DFT results

Q: What does DFT (LDA) give for LuNi2Si2 (I4/mmm) ((001) biaxial strain, ε = -1%)?
A: The DOS within ~0.2 eV of E_F is 0.630 states/eV per atom.

Q: What does DFT (PBE) give for a two-dimensional structure of TaTiS2Se2?
A: The DOS within ~0.2 eV of E_F is 0.780 states/eV per atom.

Q: What does HSE06@PBE give for BaHfSi3O9 (P-6c2) ((0001) biaxial strain, ε = +0.8%)?
A: The calculated E_g (direct) is 6.600 eV.

Q: What does PBE+U give for CoSO4F (C2/c)?
A: The volume is 12.4 Å^3/atom.

Task: estimate the LAK result for B2 NiMn.
Answer: magnetic moment per atom 2.46 μB/atom

Task: estimate the DFT (PBE) result for perovskite barium zirconium trisulfide ((010) biaxial strain, ε = -3%).
Answer: lattice parameter along the a axis 6.953 angstrom, b lattice parameter 10.30 angstrom, c-axis lattice parameter 6.816 angstrom, crystal density 4.420 g cm⁻³, avg. NN distance r_NN 2.647 angstrom and smallest first-neighbour distance of barium 3.120 angstrom
Experimentally, BaZrS3 (Pnma) has a = 7.061, b = 9.977, c = 7.014 Å (powder XRD, on the paper's own axes).

Task: estimate the DFT (PBEsol) result for Ti2Si3C3Sn2 (R3m).
Answer: volume 15.3 Å^3/atom

Q: What does rev-vdW-DF2 give for Pt3NiTe4 (R3m)?
A: The enthalpy of formation is -0.27 eV atom⁻¹.

Q: What does MACE-MPA-0 (machine-learned potential) give for In2GaAlS6 (Cm)?
A: The min. optical phonon freq. at Γ (imag. as negative) is -40.22 cm⁻¹.

Q: What does vdW-DF-C09 give for Co3NiSi8 (Pm-3m)?
A: The DOS within ~0.4 eV of E_F is 0.296 states/eV per atom.

Q: What does PBE+D3(BJ) give for Al2GaSb2As (P3m1)?
A: The min. optical phonon freq. at Γ (imag. as negative) is 45.42 cm⁻¹.

Q: What does DFT (PBEsol) give for Ti2NbN3 (Pmmm)?
A: The DOS within ~0.4 eV of E_F is 0.424 states/eV per atom.

Q: What does PET-OMAD-S (machine-learned potential) give for TiHf3O8 (C2/m)?
A: The volume is 11.8 Å^3/atom.

Q: What does DFT (r2SCAN) give for Cs2AgSbCl6 double perovskite (Fm-3m)?
A: The orientationally averaged effective hole mass (harmonic average) is 0.411 m₀.

Q: What does GLLB-SC give for Be2MgZn2O5 (Cm) ((001) biaxial strain, ε = +3%)?
A: The calculated E_g (direct) is 4.601 eV.

Q: What does vdW-DF-C09 give for WTaSTe3 (P3m1) (under 6 GPa pressure)?
A: The DOS within ~0.2 eV of E_F is 0.831 states/eV per atom.

Q: What does PET-OMat-S (machine-learned potential) give for Sc2V2GeSi (P4mm)?
A: The min. optical phonon freq. at Γ (imag. as negative) is 132.7 cm⁻¹.

Task: estimate the DFT (PBE) result for ZnS (P3m1).
Answer: effective mass of electrons 0.17 m₀
Experiment gives ZnS (phase not stated) an electron mass of 0.28 m_e (at Γ).

Task: estimate the SevenNet-l3i5 (machine-learned potential) result for Mg3Al2O6 (R3m).
Answer: arithmetic mean of the Voigt and Reuss shear moduli 53.59 GPa, VRH Young's modulus 144.2 GPa, elastic stiffness c11 230.1 GPa, elastic stiffness c12 146.9 GPa, elastic stiffness c13 91.97 GPa and elastic stiffness c33 276.3 GPa

Task: estimate the DFT (r2SCAN) result for BaCaTi2O6 (P4/mmm) (-0.5% strain applied along the [110] axis).
Answer: lattice parameter along the a axis 3.923 angstrom, c-axis lattice parameter 7.857 angstrom, crystal density 5.069 g cm⁻³, avg. NN distance r_NN 2.104 angstrom, smallest first-neighbour distance of barium 2.766 angstrom and maximum first-shell bond length around barium 2.853 angstrom

Q: What does PET-OMAD-S (machine-learned potential) give for LaPd2Si2 (I4/mmm)?
A: The min. optical phonon freq. at Γ (imag. as negative) is 112.8 cm⁻¹.

Task: estimate the MACE-MPA-0+D3(BJ) (machine-learned potential) result for Sb2GeO5 (Cmc21).
Answer: B_0 59 GPa

Q: What does DFT (r2SCAN) give for PtNiTe2 (P-3m1)?
A: The DOS within ~0.2 eV of E_F is 0.623 states/eV per atom.

Task: estimate the PET-MAD-S 1.6+D3(BJ) (machine-learned potential) result for CdZnAsI (P3m1).
Answer: min. optical phonon freq. at Γ (imag. as negative) 30.56 cm⁻¹

Task: estimate the revPBE+D3 result for Mg3Cd4HgSe8 (Pm) (ε_biax = +2% in the (010) plane, all other strains zero).
Answer: effective mass of electrons 0.12 m₀

Task: estimate the MACE-MPA-0 (machine-learned potential) result for Mg2AsCl (R3m) (remark: doubtful: it relaxed to a cell whose proportions differ from the given one's by over 8%).
Answer: volume 27.6 Å^3/atom

Q: What does HSE06@PBE give for GaAl4As5 (Imm2) (+1% strain applied along the [001] axis)?
A: The calculated E_g (direct) is 2.129 eV.

Task: estimate the DFT (r2SCAN) result for BiRuO3 (R3c) (+2.4% strain applied along the [0001] axis).
Answer: lattice parameter along the a axis 5.719 angstrom, c-axis lattice parameter 13.04 angstrom, crystal density 9.663 g cm⁻³, avg. NN distance r_NN 2.118 angstrom, smallest first-neighbour distance of oxygen 2.055 angstrom and maximum first-shell bond length around oxygen 2.066 angstrom

Task: estimate the DFT (PBE) result for WMoCSi (Pmm2) ((100) biaxial strain, ε = +1%).
Answer: lattice parameter along the a axis 2.916 angstrom, b lattice parameter 3.090 angstrom, c-axis lattice parameter 5.830 angstrom, crystal density 10.11 g cm⁻³, avg. NN distance r_NN 2.293 angstrom and smallest first-neighbour distance of molybdenum 2.209 angstrom

Q: What does DFT (PBEsol) give for Ga3Sn (Cm)?
A: The min. optical phonon freq. at Γ (imag. as negative) is 48.70 cm⁻¹.

Q: What does PBE0@PBE give for InAlN2 (P3m1)?
A: The calculated bandgap energy is 2.68 eV.
When Al0.5In0.5N (alloy, wurtzite, P63mc) is measured, the optical gap is 2.56 eV (film, sputtered on sapphire, degenerate n-type 10^20-10^21 cm-3, Burstein-Moss shifted).

Q: What does SevenNet-l3i5 (machine-learned potential) give for CdZnAl4O8 (F-43m)?
A: The arithmetic mean of the Voigt and Reuss shear moduli is 74.85 GPa, the VRH Young's modulus is 197.6 GPa, the elastic stiffness c11 is 241.7 GPa, the elastic stiffness c12 is 154.0 GPa, the elastic stiffness c44 is 107.1 GPa and the Voigt-Reuss-Hill Poisson ratio ν_VRH is 0.320.